Calculated properties

crystal, symmetry, case, functional, remark, result, observed
Pt8NiPd, P4/m, +0.8% biaxial strain in the (001) plane, PBEsol, -, D(E) averaged from about 0.2 eV below to about 0.2 eV above E_F 1.705 states/eV per atom; near-E_F spin polarization -15.66 %; maximum spin magnetic moment on a single atom 0.663 Bohr magnetons; strain energy E_s 1.499 meV per atom; ⟨σ_∥⟩ (tension positive) 1.938 GPa, -
germanium(IV) oxide, "P1, #1", -, PBEsol, -, ρ_calc 2.963 g/cm³; unit-cell parameter a 5.155 Å; b lattice parameter 7.444 Å; unit-cell parameter c 7.450 Å, GeO2 (phase not stated): density 4.228 g/cm³ (298 K)
CsLaIn2Br6, "R3, #146", -, AM05, -, ΔE_f -1.45 eV per atom, -
In3GaTeS3, "Pm, #6", -, r²SCAN, -, theoretical E_gap 1.44 eV, -
CaLa2GeN, "P4/mmm, #123", -, PBEsol, -, D(E) averaged from about 0.2 eV below to about 0.2 eV above E_F 0.460 states/eV per atom; shear modulus (VRH average) 46.62 GPa; Young's modulus (Voigt–Reuss–Hill average) 115.6 GPa; c11 162.1 GPa; c12 34.91 GPa; c13 35.51 GPa, -
Sr2BN2Cl, R-3m, on the lattice of Sr2BN2Br, r²SCAN, -, theoretical E_gap 2.77 eV, -
Al2NP, "Cm, #8", -, sX-LDA, -, "theoretical direct gap E_g,dir 0.577 eV", -
HfCoZn, Cmcm, -, MACE-MPA-0 (machine-learned potential), -, volume 15.1 Å^3/atom, -
LaVO4, I41/a, -, PBEsol, -, "min. optical phonon freq. at Γ (imag. as negative) 104.1 cm-1; direction-averaged lattice contribution to the thermal conductivity at 300 K 4.685 W/mK; κ_L (⊥ c, 300 K) 5.037 W/mK; κ_ph ∥ c at 300 K 3.981 W/mK; lattice thermal conductivity (κ_xx + κ_yy + κ_zz)/3 at 300 K with one isotope per element 4.688 W/mK", -
Na3BiS4, "I-43m, #217", -, r2SCANh, -, volume 23.3 Å^3/atom, -
VNi2, "Cmcm, #63", -, PBEsol, -, net spin moment 0.16 μ_B/atom, -
RuGe, "Pm-3m, #221", -, r2SCAN+SOC, -, volume 13.6 Å^3/atom, -
CaInN, "P4/nmm, #129", -, PBEsol, -, bulk modulus B 77 GPa, -
wurtzite AlSb, P63mc, +1.5% biaxial strain in the (0001) plane, HSE06, -, "theoretical direct gap E_g,dir 1.379 eV", "AlSb (F-43m): smallest direct gap 2.22 eV (single crystal, 300 K, p-type, electroreflectance)"
Ta3Mg, "P4/mmm, #123", -, GAM, -, θ_D from elastic constants 316.6 K, -
wurtzite magnesium monoxide, "P63mc, #186", -, r²SCAN, -, "direction-averaged lattice contribution to the thermal conductivity at 300 K 111.4 W/mK; κ_L (⊥ c, 300 K) 102.5 W/mK; κ_ph ∥ c at 300 K 129.0 W/mK; lattice thermal conductivity (κ_xx + κ_yy + κ_zz)/3 at 300 K with one isotope per element 123.8 W/mK", "MgO (Fm-3m): thermal conductivity 36 W/(m K) (filler material), thermal conductivity 37 W/(m K) (ceramic, 300 K), thermal conductivity 36 W/(m K) (approximate value)"
GaAl2B2P5, "R3m, #160", on the lattice of GaAl2B2As5, PBEsol, -, min. optical phonon freq. at Γ (imag. as negative) 74.40 cm-1, -
Au3InSnBi, R3, -, TM, doubtful: it includes the strain energy of another functional's geometry, ΔE_f -0.03 eV per atom, -
LuGa3SiGe3O14, "C2/m, #12", -, r²SCAN, doubtful: the cell and its end members may not have kept one structure, energy relative to the composition-weighted average of Lu4SiGe3O14 and Ga4SiGe3O14 in their R-3m forms -0.557 meV per atom, -
YPdCd4, "F-43m, #216", on the lattice of YPdAu4, LDA, -, theoretical E_gap 0.00 eV, -
B2 YZn, -, -, PBEsol, -, unit-cell parameter a 3.520 Å; ρ_calc 5.875 g/cm³; mean NN distance 3.048 Å; smallest first-neighbour distance of zinc 3.048 Å; maximum first-shell Zn–neighbour separation r_max 3.048 Å, a = 3.56 Å (diffraction)
rutile ruthenia, -, +3% biaxial strain in the (110) plane, SevenNet-l3i5 (machine-learned potential), -, min. optical phonon freq. at Γ (imag. as negative) 132.5 cm-1, -
BaSrMgMoO6, "F-43m, #216", -, AM05, -, low-frequency dielectric constant 32.5, -
Hf2CN4, P-3m1, -2% uniaxial strain along [0001], DD-PBE0, -, theoretical E_gap 3.62 eV, -
Cr2MoRh9, P-3m1, -, HISS, doubtful, volume 13.6 Å^3/atom, -
CsNdO2, R-3m, at 8 GPa, PBE0-1/3, doubtful, theoretical E_gap 2.82 eV, -
K4BeP2, "R-3m, #166", -, r²SCAN, -, volume 32.2 Å^3/atom, volume 32.36 Å³/atom (diffraction)
In2TeSe, "R3m, #160", -, rev-vdW-DF2, without LO-TO splitting, ω_max(Γ) 202 cm-1, -
KRb3Sr4Bi4, "I4mm, #107", +3.6% biaxial strain in the (001) plane, SevenNet-0+D3(BJ) (machine-learned potential), doubtful: it relaxed to a cell whose proportions differ from the given one's by over 8%, volume 47.4 Å^3/atom, -
barium metatantalate, "P-31m, #162", -1.5% biaxial strain in the (11-20) plane, HSE06, -, "theoretical direct gap E_g,dir 6.078 eV", "unstrained BaTa2O6 (tetragonal, P4/mbm): band gap 3.8 eV"
Al2PAs, P-4m2, -, optPBE-vdW, -, volume 22.3 Å^3/atom, -
BeZn3S4, "P-43m, #215", -, PET-OMat-S (machine-learned potential), -, shear modulus (VRH average) 39.40 GPa; Young's modulus (Voigt–Reuss–Hill average) 100.4 GPa; c11 108.7 GPa; c12 56.89 GPa; c44 52.19 GPa; ν (Hill average) 0.274, -